{"compound": "Cu₂YGaSe₄", "space_group": "I4̄2m", "method": "HSEsol", "V/N [Å^3/atom]": 23.5}
{"compound": "Ti₆O", "space_group": "P3̄1m", "method": "GFN1-xTB (tight binding)", "lowest optical phonon frequency at Γ (imaginary shown as negative) [1/cm]": 158.7}
{"compound": "HfVCS", "space_group": "P-6m2", "system": "on the lattice of HfNbCS", "method": "PBEsol", "near-Fermi-level density of states (DOS, window half-width ≈ 0.2 eV) [states/eV per atom]": 0.524}
{"compound": "BaHOCl", "space_group": "P6₃mc", "lab value": "BaCl2Ba(OH)2 (phase not stated): formation enthalpy -1824.4 kJ/mol (298 K)", "method": "r2SCAN+D3(BJ)", "E_form [eV atom⁻¹]": -2.38}
{"compound": "MoAg", "space_group": "P21/m", "method": "r2SCAN", "remark": "doubtful", "avg. Fermi velocity v_F [10⁵ m/s]": 4.952}
{"compound": "MgZn₂O₃", "space_group": "I4/mmm", "system": "at a pressure of 6 GPa", "method": "r2SCAN", "change in cell volume [%]": -2.987}
{"compound": "AlNbO4", "space_group": "F-43m", "method": "TASK", "remark": "doubtful", "directional harmonic mean hole mass ⟨1/m_h*⟩⁻¹ [mₑ]": 2.400}
{"compound": "Ca₃Li₂Al", "space_group": "P4/mmm", "method": "r2SCAN", "E_form [eV atom⁻¹]": -0.08}
{"compound": "Al₄Ga", "space_group": "I4/m", "method": "PBEsol", "near-Fermi-level density of states (DOS, window half-width ≈ 0.2 eV) [states/eV per atom]": 0.395}
{"compound": "HgBiOSe", "space_group": "C2", "method": "TM", "remark": "doubtful", "E_form [eV atom⁻¹]": -0.72}
{"compound": "orthorhombic calcium metagermanate perovskite", "system": "biaxially strained by -1.5% in the (100) plane", "method": "PBEsol", "remark": "without LO-TO splitting", "maximum zone-center phonon frequency (no LO-TO splitting) [1/cm]": 772}
{"compound": "ScZrZn", "space_group": "P4/nmm", "method": "PBEsol", "remark": "without LO-TO splitting", "maximum zone-center phonon frequency (no LO-TO splitting) [1/cm]": 216}
{"compound": "Sr₃Sb₂O₈", "space_group": "R3̄m", "method": "vdW-DF2", "V/N [Å^3/atom]": 17.2}
{"compound": "WMoS4", "space_group": "P-6m2", "lab value": "WMoS4 (alloy, P63/mmc): band gap 1.4 eV (photoluminescence at ambient conditions)", "method": "r2SCAN", "calculated energy band gap [eV]": 0.96}
{"compound": "HfNbC₂", "space_group": "R3̄m", "system": "biaxially strained by +3% in the (112̄0) plane", "method": "MGGAC", "avg. Fermi velocity v_F [10⁵ m/s]": 6.480}
{"compound": "KAuC₂", "space_group": "P4₂/mmc", "method": "PET-OMat-S (machine-learned potential)", "V/N [Å^3/atom]": 26.4}
{"compound": "MgSnO₃ (magnesium metastannate)", "space_group": "P2₁/m", "system": "biaxially strained by -3% in the (001) plane", "method": "r2SCAN+D3(BJ)", "unit cell dimension a [Å]": 5.522, "b [Å]": 3.135, "cell parameter along the c axis [Å]": 7.807, "ρ [g/cm^3]": 4.865, "average nearest-neighbour interatomic distance [Å]": 1.955, "min. O–1NN distance [Å]": 1.927}
{"compound": "CuAsSe", "space_group": "P3̄m1", "method": "PET-OMat-S (machine-learned potential)", "lowest optical phonon frequency at Γ (imaginary shown as negative) [1/cm]": 41.93}
{"compound": "WN", "space_group": "P63mc", "lab value": "WN (P-6m2): volume 10.23 Å³/atom (diffraction)", "method": "r2SCAN+SOC", "V/N [Å^3/atom]": 10.1}
{"compound": "AlRh", "space_group": "Cmmm", "method": "PBEsol", "electron-phonon resistivity at 300 K [μΩ cm]": 4.3}
{"compound": "In₇N₃Sb₄", "space_group": "R3", "method": "PET-OMat-S (machine-learned potential)", "bulk modulus B [GPa]": 58}
{"compound": "Hf₃Cu₂", "space_group": "I4/mmm", "system": "at a pressure of 4 GPa", "method": "MACE-MPA-0 (machine-learned potential)", "remark": "without LO-TO splitting", "maximum zone-center phonon frequency (no LO-TO splitting) [1/cm]": 166}
{"compound": "TiPtS₂Se₂", "space_group": "P3m1", "system": "-1% uniaxial strain parallel to [11̄00]", "method": "rVV10", "near-Fermi-level density of states (DOS, window half-width ≈ 0.2 eV) [states/eV per atom]": 0.216, "strain energy per atom [meV/atom]": 0.716, "longitudinal stress in uniaxial tension (+) or compression (−) [GPa]": -1.070}
{"compound": "Zn₆HgS₆Se", "space_group": "R3m", "method": "PBEsol", "directional harmonic mean hole mass ⟨1/m_h*⟩⁻¹ [mₑ]": 0.441, "Hill-averaged shear modulus G_H [GPa]": 29.69, "aggregate Young's modulus Y (VRH) [GPa]": 78.42, "elastic modulus C11 [GPa]": 117.3, "elastic modulus C12 [GPa]": 50.88}